DFT results

- CrMnFeNi$_{5}$ [Immm]: PBEsol (remark: doubtful) magnetic moment per atom 0.70 μB/atom
- VPd$_{5}$Cu$_{4}$ (110) [P4/mmm], 8.5 Å film: HSE06 magnetic moment per atom 0.28 μB/atom
- ScCoPdAl [F-43m], (110) surface, 4.3 Å film: mBEEF magnetic moment per atom 0.21 μB/atom
- MoFe$_{2}$Co$_{2}$ [P$\bar{1}$]: r2SCAN+rVV10 magnetic moment per atom 1.72 μB/atom
- Mn$_{2}$Fe$_{5}$ (100) [P$\bar{1}$], 8.7 Å film: PBEsol magnetic moment per atom 2.00 μB/atom
- MnFeAl$_{2}$ [I$\bar{4}$m2]: PBEsol+SOC magnetic moment per atom 1.13 μB/atom; vs observed: MnFeAl2 (alloy, Pm-3m): saturation moment per atom = 0.4725 μB (5 K, vibrating sample magnetometry)
- MnFe$_{2}$Ni$_{3}$ (110) [C2/m], 9.3 Å film: PBEsol (remark: doubtful: the cells may be in different spin or electronic states, so their differences needn't come from the stated change) magnetic moment per atom 1.10 μB/atom
- SmMnSi [P4/nmm], (100) surface, 7.8 Å film: PBEsol magnetic moment per atom 2.70 μB/atom